ordered AlP₀.₅As₀.₅ in #166 by GGA-PBEsol -> lowest q = 0 optical phonon frequency ν_opt (minus sign if imaginary) 141.1 cm-1
O₅Ta₂ in #65, +2% uniaxial strain along [010] by GGA-PBE -> V/N 14.2 Å³/atom; vs lab value: unstrained O5Ta2 (Pmmm): volume = 12.73 Å³/atom (diffraction)
Mg₂O₃Zn in #164, -1.2% uniaxial strain along [0001] by RPBE+D4 -> theoretical energy gap 3.19 eV
Ba₃SeSi in #156 by HSEsol -> theoretical direct gap Eg,dir 0.808 eV
Mo in Im-3m by r²SCAN -> V/N 15.7 Å³/atom; vs lab value: volume = 15.57 Å³/atom (diffraction)
ordered Mo₀.₅W₀.₅Ru₂Co in #187, +2% biaxial strain in the (0001) plane, other dimensions held by PET-OMat-S (machine-learned potential) -> strain energy 17.02 meV atom⁻¹, average in-plane stress (σxx + σyy)/2 (tensile > 0) 9.532 GPa
LaLuO₃ in #156, on the lattice of LaScO3 by SevenNet-l3i5+D3(BJ) (machine-learned potential) -> isotropic shear modulus μ (Hill approximation) 28.42 GPa, modulus of elasticity (Hill average) 80.24 GPa, elastic stiffness coefficient c11 230.5 GPa, elastic stiffness coefficient c12 180.6 GPa, elastic stiffness coefficient c13 104.1 GPa, elastic stiffness coefficient c33 174.3 GPa
ZrSi4GeN8 in I-4, +1.6% biaxial strain in the (001) plane by GFN1-xTB (tight binding) -> V/N 11.3 Å³/atom
HfZrCN in P2/m, -1.5% uniaxial strain along [001], other dimensions held by rev-vdW-DF2 -> D(E) averaged from about 0.2 eV below to about 0.2 eV above EF 0.248 states/eV per atom, strain energy 4.460 meV atom⁻¹, uniaxial stress σ (positive in tension) -7.688 GPa
8H-CSi in #186, -0.8% biaxial strain in the (0001) plane by MACE-MPA-0 (machine-learned potential) -> strain energy 2.427 meV atom⁻¹, average in-plane stress (σxx + σyy)/2 (tensile > 0) -4.658 GPa
WMo3SeTe7 in Pm, +0.5% uniaxial strain along [100] by GGA-PBEsol -> D(E) averaged from about 0.4 eV below to about 0.4 eV above EF 0.357 states/eV per atom
ordered InTe₀.₅S₀.₅ in #69, -1.6% uniaxial strain along [001] by PBE0 -> theoretical direct gap Eg,dir 0.813 eV